DFT results

With TM, we obtain for rhombohedral Sc$_4$C$_2$Bi (#166) a density of states within about 0.4 eV of the Fermi level of 0.590 states/eV per atom.
With v2-sregTM, we obtain for TiTa2Si6 (C222) a density of states within about 0.4 eV of the Fermi level of 0.268 states/eV per atom.
With r2SCAN, we obtain for V$_\text{In}^{0}$ (next to 2 As and 2 P) in orthorhombic In$_5$N$_2$PAs$_2$ (#44) (30-site supercell) a density of states within about 0.4 eV of the Fermi level of 0.276 states/eV per atom.
With optB88-vdW, we obtain for Ti$_3$AlC$_2$ MAX phase a density of states within about 0.4 eV of the Fermi level of 0.334 states/eV per atom.
Calculations on V$_\text{Sb}^{0}$ in monoclinic SrAuSbSe$_3$ (#11) (24-site supercell) with HSEsol yield a density of states within about 0.4 eV of the Fermi level of 0.236 states/eV per atom.
With HSE06, we obtain for rhombohedral AgCuNiSn (#166) a density of states within about 0.4 eV of the Fermi level of 0.317 states/eV per atom.
With TPSS, we obtain for Ti$_\text{Zr}$ (next to 12 Al, 3 Y and 1 Zr) in trigonal YZr$_3$Al$_8$ (#156) (doped with 16.7% titanium) a density of states within about 0.4 eV of the Fermi level of 0.444 states/eV per atom.
With HSE06, we obtain for orthorhombic RhCu$_2$Al$_4$ (#65) a density of states within about 0.4 eV of the Fermi level of 0.199 states/eV per atom.
With SG4, we obtain for orthorhombic Pd$_5$CuIn$_2$ (#55) a density of states within about 0.4 eV of the Fermi level of 0.439 states/eV per atom.
With r2SCAN, we obtain for orthorhombic BaCa$_2$Ni$_3$Sn$_3$Ge$_6$ (#42) a density of states within about 0.4 eV of the Fermi level of 0.374 states/eV per atom and an energy of mixing from BaNiSnGe2 and CaNiSnGe2 in the I4mm structure of 5.758 meV/atom.
Calculations on rhombohedral V$_9$W$_4$ (#166) with optPBE-vdW yield a density of states within about 0.4 eV of the Fermi level of 0.918 states/eV per atom.
With PBEsol, we obtain for monoclinic Fe$_3$Ni (#10) a density of states within about 0.4 eV of the Fermi level of 1.044 states/eV per atom, a spin polarisation near the Fermi level of -26.89 % and a largest spin moment on one atom of 2.489 μB.
Calculations on Ir substituting for Al in B2 NiAl (Pm-3m) (1 in 16) with WC yield a density of states within about 0.4 eV of the Fermi level of 0.447 states/eV per atom.
With OFR2, we obtain for rhombohedral Sc$_2$Ge$_2$Te$_5$ (#160) a density of states within about 0.4 eV of the Fermi level of 0.196 states/eV per atom.
Calculations on V$_\text{Y}^{0}$ in trigonal YAgAl (#157) (54-site supercell) with PBEsol yield a density of states within about 0.4 eV of the Fermi level of 0.598 states/eV per atom.
Calculations on Ca$_\text{Al}^{0}$ in tetragonal CaZn$_2$Al$_2$ (#139) (25-site supercell) with r2SCAN yield a density of states within about 0.4 eV of the Fermi level of 0.346 states/eV per atom.
With r2SCAN+rVV10, we obtain for hexagonal Sc$_4$InN$_3$ (#194) a density of states within about 0.4 eV of the Fermi level of 0.245 states/eV per atom.
With rev-vdW-DF2, we obtain for V$_\text{Se}^{0}$ (site 3 of 5) in monoclinic Nb$_2$W$_2$S$_3$Se$_5$ (#6) (24-site supercell) a density of states within about 0.4 eV of the Fermi level of 0.441 states/eV per atom.
With HSE03, we obtain for Cd$_\text{In}$ (next to 2 In and 8 Sb) in tetragonal In$_6$AsSb$_5$ (#99) (site fraction 1/12) a density of states within about 0.4 eV of the Fermi level of 0.335 states/eV per atom.
With HSE06, we obtain for La$_\text{Ca}$ (next to 8 Ag) in tetragonal Ca$_3$Ag$_2$Ga (#123) (doped with 16.7% lanthanum) a density of states within about 0.4 eV of the Fermi level of 0.544 states/eV per atom.
With r2SCAN, we obtain for V$_\text{Co}^{0}$ (next to 5 Co, 4 Mo and 3 W) in rhombohedral NbW$_2$Mo$_3$Co$_7$ (#160) (52-site supercell) a density of states within about 0.4 eV of the Fermi level of 1.037 states/eV per atom, a spin polarisation near the Fermi level of -21.00 %, a net spin moment of the cell of 42.29 μB and a largest spin moment on one atom of 1.918 μB.
Calculations on SrRuO3 (I4/mcm) with MGGAC yield a density of states within about 0.4 eV of the Fermi level of 0.268 states/eV per atom, a spin polarisation near the Fermi level of -94.59 % and a largest spin moment on one atom of 1.433 μB. In experiments on SrRuO3 (Pnma), the ordered moment is 1.4 μB (for Ru, neutron powder diffraction).
With HSE06, we obtain for V$_\text{Mg}^{0}$ in tetragonal MgMn$_2$Pd$_5$ (#139) (32-site supercell) a density of states within about 0.4 eV of the Fermi level of 0.194 states/eV per atom, a net spin moment of the cell of 0.000 μB and a largest spin moment on one atom of 4.431 μB.
With vdW-DF3-opt1, we obtain for rhombohedral ScZrN$_2$ (#166) a density of states within about 0.4 eV of the Fermi level of 0.235 states/eV per atom.